{"compound": "ordered In₀.₅Al₀.₅N", "space_group": "R3̄m, rhombohedral", "system": "external pressure of 12 GPa", "method": "DFT (r2SCAN)", "volume per atom [Å³ per atom]": 9.9}
{"compound": "ScRuCo2C", "space_group": "P4/mmm", "system": "+1% biaxial strain in the (001) plane", "method": "hybrid DFT (HSE06)", "remark": "doubtful", "volume per atom [Å³ per atom]": 12.3}
{"compound": "Hf₄RhIn", "space_group": "P4/mmm, tetragonal", "system": "+2.4% (001) biaxial strain", "method": "PET-OMAD-S (machine-learned potential)", "lowest q = 0 optical phonon frequency ν_opt (minus sign if imaginary) [1/cm]": 56.83}
{"compound": "TiTaRuAl", "space_group": "Pmmm, orthorhombic", "method": "rMS-RPBEl", "volume per atom [Å³ per atom]": 15.5}
{"compound": "Mo₅Ru₃", "space_group": "Cmmm, orthorhombic", "system": "at the lattice parameters of Ta₅Ru₃", "method": "WC", "calculated electronic band gap [eV]": 0.00}
{"compound": "BaAg₂GeS₄", "space_group": "I222, orthorhombic", "experimental value": "BaAg2GeS4 (I-42m): band gap 2.02 eV (powder, UV-Vis-NIR diffuse reflectance)", "method": "hybrid DFT (HSE06)", "calculated electronic band gap [eV]": 1.71}
{"compound": "Ga₄N₂AsSb", "space_group": "Pmm2, orthorhombic", "method": "hybrid DFT (HSE06)", "calculated electronic band gap [eV]": 0.00}
{"compound": "Ti₃VRh₂Pt₂", "space_group": "Fmmm, orthorhombic", "method": "MACE-MPA-0 (machine-learned potential)", "remark": "not the ground state", "bulk modulus B_0 [GPa]": 193}
{"compound": "CdCN₂", "space_group": "I4̄2d, tetragonal", "method": "PET-OMat-S (machine-learned potential)", "enthalpy of formation [eV atom⁻¹]": 0.02}
{"compound": "NiCu₄", "space_group": "I4/m, tetragonal", "method": "hybrid DFT (HSE06)", "volume per atom [Å³ per atom]": 11.6}
{"compound": "Li2SnGeSe3S", "space_group": "Cm", "system": "-1.6% biaxial strain in the (100) plane", "method": "hybrid DFT (HSE06)", "calculated direct gap E_g,dir [eV]": 2.440}
{"compound": "ZrPtGe", "space_group": "P63mc", "method": "SOGGA", "enthalpy of formation [eV atom⁻¹]": -1.02}
{"compound": "Ag4SnGe", "space_group": "P1", "method": "DFT (PBEsol)", "D_calc [g/cm³]": 9.548, "nearest-neighbor distance averaged over all atoms [Å]": 2.851, "mean nearest-neighbour (NN) distance of tin for a coordination number of 12 [Å]": 2.975, "mean nearest-neighbour (NN) distance of germanium for a coordination number of 12 [Å]": 2.944}
{"compound": "MnZn₅", "space_group": "Cmmm, orthorhombic", "method": "DFT (PBEsol)", "bulk modulus B_0 [GPa]": 107}
{"compound": "ordered MgTe₀.₇₅Se₀.₂₅", "space_group": "Pm3̄m, cubic", "method": "hybrid DFT (HSE06)", "remark": "doubtful: it includes the strain energy of another functional's geometry", "MgSe–MgTe mixing energy (Fm3̄m endmembers as reference) [meV per atom]": 38.95}
{"compound": "In4Sb3P", "space_group": "Cm", "system": "+1% uniaxial strain along [001]", "method": "SevenNet-l3i5 (machine-learned potential)", "energy difference ΔE with respect to the unstrained lattice [meV per atom]": 0.454, "uniaxial stress (tension positive) [GPa]": 0.440}
{"compound": "LaZnAsO", "space_group": "R3̄m, rhombohedral", "method": "mBEEF", "remark": "doubtful: it includes the strain energy of another functional's geometry", "enthalpy of formation [eV atom⁻¹]": -2.05}
{"compound": "La₃As₂O", "space_group": "Immm, orthorhombic", "method": "hybrid DFT (HSE06)", "lowest q = 0 optical phonon frequency ν_opt (minus sign if imaginary) [1/cm]": -108.2}
{"compound": "PoSe2", "space_group": "C2/m", "method": "LDA (VWN)", "remark": "doubtful", "hole effective mass (harmonic mean over directions) [m₀]": 0.209}
{"compound": "Li3InAl2Te6", "space_group": "I-4", "method": "optB88-vdW", "remark": "doubtful", "CBM effective mass [m₀]": 0.26}
{"compound": "MoSi₅C₆", "space_group": "P3m1, trigonal", "method": "WC", "remark": "doubtful: it includes the strain energy of another functional's geometry", "enthalpy of formation [eV atom⁻¹]": -0.07}
{"compound": "Li₃Sr₃P₂Sb", "space_group": "P6̄2m, hexagonal", "method": "mBEEF", "volume per atom [Å³ per atom]": 23.9}
{"compound": "Zr2CoAl8", "space_group": "P4/mmm", "method": "OFR2", "density of states within about 0.4 eV of the Fermi energy [states/eV per atom]": 0.361}
{"compound": "Ra₃Sr₃Se₂O₄", "space_group": "P1̄, triclinic", "method": "DFT (PBEsol)", "calculated electronic band gap [eV]": 1.79}
{"compound": "Fe₂Co₃Ge", "space_group": "P3̄m1, trigonal", "system": "uniaxial [0001] strain of -3%, laterally clamped", "method": "DFT (r2SCAN)", "remark": "without LO-TO splitting", "highest Γ-point phonon frequency [1/cm]": 310}
{"compound": "B19 CdAu", "space_group": "Pmma, orthorhombic", "experimental value": "volume 18.27 Å³/atom (diffraction)", "method": "DFT (r2SCAN)", "volume per atom [Å³ per atom]": 18.8}
{"compound": "Ca₂Rh₃As", "space_group": "R3̄m, rhombohedral", "system": "-0.5% (0001) biaxial strain", "method": "hybrid DFT (HSE06)", "volume per atom [Å³ per atom]": 17.3}
{"compound": "ZnPb₂Se₃", "space_group": "P3̄m1, trigonal", "method": "rMS-RPBEl", "density of states within about 0.2 eV of the Fermi energy [states/eV per atom]": 0.015}
{"compound": "FrKI₂", "space_group": "R3̄m, rhombohedral", "method": "TPSS", "volume per atom [Å³ per atom]": 55.7}
{"compound": "ordered Mg₀.₄Cd₀.₆S", "space_group": "Imm2, orthorhombic", "system": "+2% (100) biaxial strain", "method": "DFT (r2SCAN)", "remark": "without LO-TO splitting", "highest Γ-point phonon frequency [1/cm]": 341}
{"compound": "YAu₂AgGa₂", "space_group": "P3̄m1, trigonal", "method": "r2SCAN+D3(BJ)+SOC", "enthalpy of formation [eV atom⁻¹]": -0.56}
{"compound": "Fr2MnI2Cl4", "space_group": "I4/mmm", "method": "DFT (PBEsol)", "volume per atom [Å³ per atom]": 32.3}